- CdN6 [#14], using the ZnN6 cell parameters: rev-vdW-DF2 (remark: doubtful) reciprocal of the direction-averaged inverse hole effective mass 3.932 m₀
- NaCaTlSn [F-43m]: r2SCAN (remark: doubtful: the gap is so narrow that the bands may be inverted) reciprocal of the direction-averaged inverse hole effective mass 0.099 m₀
- C3H12GaN [#160], P = 4 GPa: r2SCAN+D3(BJ) (remark: doubtful) reciprocal of the direction-averaged inverse hole effective mass 1.350 m₀
- K4InBrCl4 [#8], +2.4% biaxial (001) strain at constant perpendicular cell length: PBEsol reciprocal of the direction-averaged inverse hole effective mass 0.997 m₀, E(ε) − E(0) 3.652 meV atom⁻¹, mean in-plane stress (negative in compression) 0.955 GPa
- Sr3Sb2O8 [#166]: r2SCAN (remark: doubtful) reciprocal of the direction-averaged inverse hole effective mass 2.546 m₀
- SrCaTiO4 [Cmcm]: mBJ (remark: doubtful) reciprocal of the direction-averaged inverse hole effective mass 1.741 m₀
- C20H8N2S4 [#4], P = 6 GPa: r2SCAN+D3(BJ) reciprocal of the direction-averaged inverse hole effective mass 1.252 m₀
- Na2Zn3Cd5P2As4 [#42]: r2SCAN reciprocal of the direction-averaged inverse hole effective mass 0.245 m₀
- C6H4N2O4 [#14], P = 1.5 GPa: HISS (remark: doubtful) reciprocal of the direction-averaged inverse hole effective mass 2.728 m₀
- Kr [P63/mmc], at 1 GPa: rVV10 reciprocal of the direction-averaged inverse hole effective mass 1.468 m₀
- CaPdO3 [#194]: BEEF-vdW reciprocal of the direction-averaged inverse hole effective mass 2.220 m₀
- C2H6Hg [#14], P = 2 GPa: MS0 (remark: doubtful) reciprocal of the direction-averaged inverse hole effective mass 1.818 m₀
- Cs2LiCoC6N6 [#225]: rSCAN reciprocal of the direction-averaged inverse hole effective mass 3.674 m₀
- WSe2 [P-6m2]: r2SCAN+rVV10 reciprocal of the direction-averaged inverse hole effective mass 0.921 m₀ [experiment: WSe2 (1H monolayer, P63/mmc): hole mass = 0.4 m_e (monolayer, doped, scanning SET compressibility)]
- Li2MnSiSe4 [#121]: MS2 (remark: doubtful) reciprocal of the direction-averaged inverse hole effective mass 1.889 m₀
- CS14 [#166], P = 0.5 GPa: r2SCAN+rVV10 reciprocal of the direction-averaged inverse hole effective mass 2.556 m₀
- Na5NpO6 [#12]: r2SCAN+D3(BJ)+SOC (remark: doubtful) reciprocal of the direction-averaged inverse hole effective mass 6.276 m₀
- C3H5N9 [P-1]: LDA reciprocal of the direction-averaged inverse hole effective mass 5.491 m₀
- Sr3HfSnO7 [I4mm]: revTPSS reciprocal of the direction-averaged inverse hole effective mass 1.323 m₀
- RbTaI6 [#166]: LMBJ reciprocal of the direction-averaged inverse hole effective mass 1.804 m₀
- TlI-type SnS, +2% biaxial (010) strain at constant perpendicular cell length: r2SCAN reciprocal of the direction-averaged inverse hole effective mass 0.155 m₀, E(ε) − E(0) 7.018 meV atom⁻¹, mean in-plane stress (negative in compression) 2.226 GPa [experiment: unstrained SnS (orthorhombic, Pnma): hole mass = 0.95 m_e (density-of-states)]
- Be4Mg2SeTe5 [#8], P = 1 GPa: BEEF-vdW (remark: doubtful) reciprocal of the direction-averaged inverse hole effective mass 0.398 m₀
- As4Te3S3 [#8], biaxially strained by +1.2% in the (001) plane: rev-vdW-DF2 reciprocal of the direction-averaged inverse hole effective mass 0.841 m₀, E(ε) − E(0) 1.432 meV atom⁻¹, mean in-plane stress (negative in compression) 0.771 GPa
- Li4HF3 [Pm-3m], +0.75% uniaxial strain along [111]: WC reciprocal of the direction-averaged inverse hole effective mass 2.124 m₀, E(ε) − E(0) 0.209 meV atom⁻¹, uniaxial stress (tension positive) 1.067 GPa